[HISS] LaLuV2O8 [I-4m2], on the lattice of LuInV2O8 (remark: without LO-TO splitting): highest zone-center phonon = 1069 cm-1
[r2SCAN meta-GGA] CdK2RbCsAs2 [R3m] (remark: without LO-TO splitting): highest zone-center phonon = 258 cm-1
[DFT (PBEsol)] CuNiAgTa [I-4m2] (remark: without LO-TO splitting): highest zone-center phonon = 219 cm-1
[r2SCAN meta-GGA] chalcopyrite AgInS2 [I-42d] (remark: without LO-TO splitting): highest zone-center phonon = 324 cm-1
[PET-OMat-S (machine-learned potential)] Al2In2P3Sb [R3m], +2% biaxial strain in the (11-20) plane (remark: without LO-TO splitting): highest zone-center phonon = 403 cm-1
[r2SCAN meta-GGA] Ag2SrSiS4 [I222], on the lattice of BaAg2SiS4 (remark: without LO-TO splitting): highest zone-center phonon = 499 cm-1
[HSE06 hybrid DFT] Mo4NbW [P-3m1] (remark: without LO-TO splitting): highest zone-center phonon = 258 cm-1
[MACE-MPA-0 (machine-learned potential)] hexagonal WSi2, -0.5% uniaxial strain along [1-100] (remark: without LO-TO splitting): highest zone-center phonon = 431 cm-1 [experiment: WSi2 (I4/mmm): highest zone-centre phonon = 450 cm⁻¹ (film, Raman scattering)]
[DFT (PBEsol)] VTaNb [Imma], +4.5% shear strain between [100] and [001] (remark: without LO-TO splitting): highest zone-center phonon = 343 cm-1
[r2SCAN meta-GGA] AlSiP [R3m] (remark: without LO-TO splitting): highest zone-center phonon = 500 cm-1
[DFT (PBEsol)] Mo2WZrSi8 [P4/mmm] (remark: without LO-TO splitting): highest zone-center phonon = 424 cm-1
[DFT (PBEsol)] GaNaFr2Cl5F [I4mm], +5.4% shear strain between [110] and [001] (remark: without LO-TO splitting): highest zone-center phonon = 440 cm-1
[PET-OMAD-S (machine-learned potential)] CaNaRb2F6 [Fm-3m], at 6 GPa (remark: without LO-TO splitting): highest zone-center phonon = 491 cm-1
[MACE-MPA-0 (machine-learned potential)] PdCuGa2 [P4/mmm] (remark: without LO-TO splitting): highest zone-center phonon = 181 cm-1
[SevenNet-l3i5 (machine-learned potential)] YMoGe [P4/nmm] (remark: without LO-TO splitting): highest zone-center phonon = 229 cm-1
[HSE06+D3(BJ)] ThK2Br6 [P-31m], +2% uniaxial strain along [11-20] (remark: without LO-TO splitting): highest zone-center phonon = 181 cm-1
[DFT (PBEsol)] alpha-B [R-3m], +1.5% uniaxial strain along [11-20] (remark: without LO-TO splitting): highest zone-center phonon = 1176 cm-1
[DFT-LDA] IrCsS2 [P-3m1] (remark: without LO-TO splitting): highest zone-center phonon = 357 cm-1
[DFT (PBEsol)] CuS [P63mc], +2.4% biaxial strain in the (0001) plane (remark: without LO-TO splitting): highest zone-center phonon = 328 cm-1 [experiment: CuS (hexagonal covellite, P63/mmc): highest zone-centre phonon = 471 cm⁻¹ (film, Raman spectroscopy)]
[DFT (PBEsol)] BaSr3Te4 [Cmmm] (remark: without LO-TO splitting): highest zone-center phonon = 140 cm-1
[r2SCAN meta-GGA] GaSb3As4 [P-3m1], on the lattice of GaAl3As4 (remark: without LO-TO splitting): highest zone-center phonon = 246 cm-1
[r2SCAN meta-GGA] CuLaBaSe4 [I4mm] (remark: without LO-TO splitting): highest zone-center phonon = 198 cm-1
[DFT-LDA] ZnSiN2 [I-42d] (remark: without LO-TO splitting): highest zone-center phonon = 912 cm-1
[MACE-MPA-0 (machine-learned potential)] AgRhWV [Pmmm] (remark: doubtful: it relaxed to a cell whose proportions differ from the given one's by over 8%; without LO-TO splitting): highest zone-center phonon = 222 cm-1
[HSE06 hybrid DFT] AlZn2Sc3Mg3 [P-62m] (remark: without LO-TO splitting): highest zone-center phonon = 328 cm-1
[MACE-MPA-0 (machine-learned potential)] Al2CuPt [P-6m2] (remark: without LO-TO splitting): highest zone-center phonon = 325 cm-1
[MACE-MPA-0+D3(BJ) (machine-learned potential)] AlCuTe2 [I-42d], -1.5% biaxial strain in the (100) plane (remark: without LO-TO splitting): highest zone-center phonon = 312 cm-1
[PET-MAD-S 1.6 (machine-learned potential)] Cd4SnSe2Te3 [R3m] (remark: without LO-TO splitting): highest zone-center phonon = 148 cm-1
[r2SCAN meta-GGA] Ge7STe6 [R-3m], on the lattice of Sn7STe6 (remark: without LO-TO splitting): highest zone-center phonon = 154 cm-1
[HSE06 hybrid DFT] LiLuNiSn [F-43m], -1% biaxial strain in the (001) plane (remark: without LO-TO splitting): highest zone-center phonon = 388 cm-1
[DFT (PBEsol)] Cd3MgS2Te2 [Fmm2] (remark: without LO-TO splitting): highest zone-center phonon = 317 cm-1
[PET-MAD-S 1.6 (machine-learned potential)] InAl3N2As2 [P3m1], at 5 GPa (remark: without LO-TO splitting): highest zone-center phonon = 734 cm-1